Simulation summary

At the RPBE level, Mg$_{4}$CuSe$_{5}$ [I4/mmm, No. 139] shows a density of states within about 0.2 eV of the Fermi level of 0.316 states/eV per atom.
At the GGA-PBEsol level, a 2D slab of S2Se2VW (on the lattice of NbWS2Se2) shows a density of states within about 0.2 eV of the Fermi level of 0.553 states/eV per atom.
As measured, Pd (Fm-3m) has a shear modulus of 43 GPa (polycrystal, coarse-grained, fully dense), a Young's modulus of 117 GPa (cold worked), a C11 of 227.1 GPa (cubic, single crystal) and a C12 of 176.1 GPa (0 K, low-temperature limit). According to r²SCAN, Pd [Fm-3m] has a density of states within about 0.2 eV of the Fermi level of 2.063 states/eV per atom, a mean Fermi velocity of 2.883 10⁵ m/s, a shear modulus (Hill average) of 42.71 GPa, a Young's modulus (Hill average) of 119.0 GPa, an elastic constant C11 of 214.9 GPa and an elastic constant C12 of 169.2 GPa.
At the r²SCAN level, Re$_{3}$Ir$_{5}$ [Pmm2, No. 25] shows a density of states within about 0.2 eV of the Fermi level of 0.656 states/eV per atom.
At the RPBE level, Pt2Si3 [P63/mmc] (+2.4% biaxial strain in the (0001) plane) shows a density of states within about 0.2 eV of the Fermi level of 0.325 states/eV per atom, an energy relative to the unstrained cell of 17.17 meV/atom and a mean in-plane stress, positive in tension of 6.709 GPa.
At the PBE+D3(BJ) level, 1T-NiTe2 [P-3m1] (+1% biaxial strain in the (0001) plane) shows a density of states within about 0.2 eV of the Fermi level of 0.524 states/eV per atom, a mean Fermi velocity of 6.157 10⁵ m/s, an energy relative to the unstrained cell of 1.970 meV/atom and a mean in-plane stress, positive in tension of 1.360 GPa.
At the GGA-PBE level, B2 RuTi [Pm-3m, No. 221] shows a density of states within about 0.2 eV of the Fermi level of 0.270 states/eV per atom and a mean Fermi velocity of 6.313 10⁵ m/s.
According to DFT-LDA, Sr$_{2}$CuO$_{4}$ [I4/mmm, No. 139] (remark: doubtful) has a density of states within about 0.2 eV of the Fermi level of 0.434 states/eV per atom.
At the GGA-PBEsol level, indium(III) arsenide [P6$_{3}$/mmc, No. 194] shows a density of states within about 0.2 eV of the Fermi level of 0.396 states/eV per atom and a mean Fermi velocity of 8.078 10⁵ m/s.
According to AM05, TiTaGe4 [F222] has a density of states within about 0.2 eV of the Fermi level of 0.344 states/eV per atom.
At the DFT-LDA level, CuHg$_{3}$ [I4/mmm, No. 139] shows a density of states within about 0.2 eV of the Fermi level of 0.318 states/eV per atom and a mean Fermi velocity of 10.32 10⁵ m/s.
According to GGA-PBE, Mo3Ni [Pm-3m] has a density of states within about 0.2 eV of the Fermi level of 0.814 states/eV per atom, a mean Fermi velocity of 5.212 10⁵ m/s, a shear modulus (Hill average) of 74.44 GPa, a Young's modulus (Hill average) of 202.5 GPa, an elastic constant C11 of 282.1 GPa and an elastic constant C12 of 220.5 GPa.
According to GGA-PBEsol, VTaCSi [R3m, No. 160] has a density of states within about 0.2 eV of the Fermi level of 0.861 states/eV per atom and a mean Fermi velocity of 3.606 10⁵ m/s.
At the GGA-PBEsol level, AgGa [Cmmm, No. 65] (on the lattice of AgAl) shows a density of states within about 0.2 eV of the Fermi level of 0.272 states/eV per atom and a mean Fermi velocity of 11.52 10⁵ m/s.
According to GGA-PBE, Ru2Co2PtAl5 [P4mm] (+2.4% uniaxial strain along [001]) has a density of states within about 0.2 eV of the Fermi level of 0.413 states/eV per atom, a spin polarisation near the Fermi level of 7.18 %, a largest spin moment on one atom of 0.363 μB, an energy relative to the unstrained cell of 5.213 meV/atom and a uniaxial stress, positive in tension of 5.301 GPa.
At the GGA-PBEsol level, PbSnO$_{2}$Te [I4mm, No. 107] (on the lattice of PbSnO2Se) shows a density of states within about 0.2 eV of the Fermi level of 0.342 states/eV per atom.
At the LDA (VWN) level, TaMoS$_{2}$Se$_{2}$ [P3m1, No. 156] shows a density of states within about 0.2 eV of the Fermi level of 0.441 states/eV per atom.
According to GGA-PBEsol, titanium mononitride (on the lattice of ZrN) has a density of states within about 0.2 eV of the Fermi level of 0.593 states/eV per atom and a mean Fermi velocity of 5.427 10⁵ m/s.
At the r²SCAN level, BiP$_{3}$Se$_{2}$Te$_{4}$ [Imm2, No. 44] (at 4 GPa) shows a density of states within about 0.2 eV of the Fermi level of 0.505 states/eV per atom.
At the GGA-PBE level, Mn$_{5}$FeSn$_{2}$ [Amm2, No. 38] (-2.4% biaxial strain in the (010) plane) shows a density of states within about 0.2 eV of the Fermi level of 0.817 states/eV per atom, a spin polarisation near the Fermi level of 8.85 %, a largest spin moment on one atom of 1.727 μB, an energy relative to the unstrained cell of 14.06 meV/atom and a mean in-plane stress, positive in tension of -6.828 GPa.
At the rev-vdW-DF2 level, CrSSe [P3m1, No. 156] (-3% biaxial strain in the (0001) plane) shows a density of states within about 0.2 eV of the Fermi level of 0.625 states/eV per atom, a mean Fermi velocity of 2.860 10⁵ m/s, a spin polarisation near the Fermi level of 81.67 %, a largest spin moment on one atom of 2.288 μB, an energy relative to the unstrained cell of 14.79 meV/atom and a mean in-plane stress, positive in tension of -4.261 GPa.
According to DFT-LDA, SnSeTe [P-3m1, No. 164] (on the lattice of WSeTe) has a density of states within about 0.2 eV of the Fermi level of 0.574 states/eV per atom.
According to GGA-PBE, AuCuSn$_{2}$ [Pmma, No. 51] has a density of states within about 0.2 eV of the Fermi level of 0.349 states/eV per atom.
According to rev-vdW-DF2, WAsBr [P-6m2, No. 187] (on the lattice of WPBr) has a density of states within about 0.2 eV of the Fermi level of 0.791 states/eV per atom.